## Mg₃₁SnO₃₂ (space group Pm3̄m, no. 221)
HSE06 hybrid DFT results
computed band gap: 3.13 eV

## LiAg₃Se₂ (space group Pn3̄m, no. 224)
HSE06 with spin-orbit coupling results
computed band gap: 0.00 eV

## Pb₃Zr₂TiO₁₂(100) surface (space group Pc, no. 7)
band alignment in G0W0 (on r2SCAN's bands) results
ionisation energy by G0W0: 8.78 eV
electron affinity by G0W0 at the most stable face: 7.14 eV

## PtBiSb (space group P3m1, no. 156)
r2SCAN+D4 results
formation energy: -0.29 eV per atom

## Os₂B₃ (space group P6₃/mmc, no. 194), point defect Hᵢ
r2SCAN meta-GGA results
binding energy of one added H atom: -1.81 eV
volume that one added H atom takes up: 3.8 Å³
change of the cell's net moment with one H atom added: 0.00 μB

## Sr3Ir2O9 (space group R-3)
r2SCAN meta-GGA results
magnetic moment: 0.00 μB per atom

## RbCaCl₃ (space group Pnma, no. 62)
HSE06 hybrid DFT results
computed band gap: 6.94 eV

## Hf₂TiGe₂(100) surface (space group P4/mbm, no. 127)
r2SCAN meta-GGA results
work function: 3.74 eV

## NaTi3ReRu2AlBi (space group I-4m2)
r2SCAN meta-GGA results
volume: 18.2 Å³ per atom

## ZrPtSn (space group F4̄3m, no. 216)
r2SCAN meta-GGA results
shear modulus: 71 GPa
Young's modulus: 182 GPa

## Li2SrCdAs2 (space group P3m1)
r2SCAN+rVV10 results
formation energy: -0.93 eV per atom

## Rb2Se (space group Pnma)
r2SCAN meta-GGA results
volume: 39.0 Å³ per atom
experimental value: Rb2Se (Fm-3m): volume 42.97 Å³/atom (diffraction)